Computed values

Q: What does PET-OMAD-S (machine-learned potential) give for wurtzite-derived Mg2SbN3 [Cmc21] (remark: without LO-TO splitting)?
A: The highest zone-center phonon is 714 cm⁻¹.

Task: estimate the r²SCAN+D4 result for zinc-blende SiC (sheared by +0.75% between the [110] and [001] axes) (remark: without LO-TO splitting).
Answer: highest zone-center phonon 808 cm⁻¹
As measured, unstrained SiC (3C (zinc blende), F-43m) has a highest zone-centre phonon of 797.5 cm⁻¹ (292 K, FTIR reflectance).